Computed values

compound  space group  system  functional  result  experiment
ZnGeN$_2$ (zinc germanium nitride)  P2$_1$/c, no. 14  -  PBE+D3  calculated bandgap 1.6 eV  ZnGeN2 (beta-NaFeO2-type orthorhombic, Pna21): band gap 3.4 eV (powder, UV-vis diffuse reflectance)
La2ScAlO6  C2/m  -1.5% biaxial strain in the (100) plane  LDA  conduction-band effective mass 0.84 m_e  -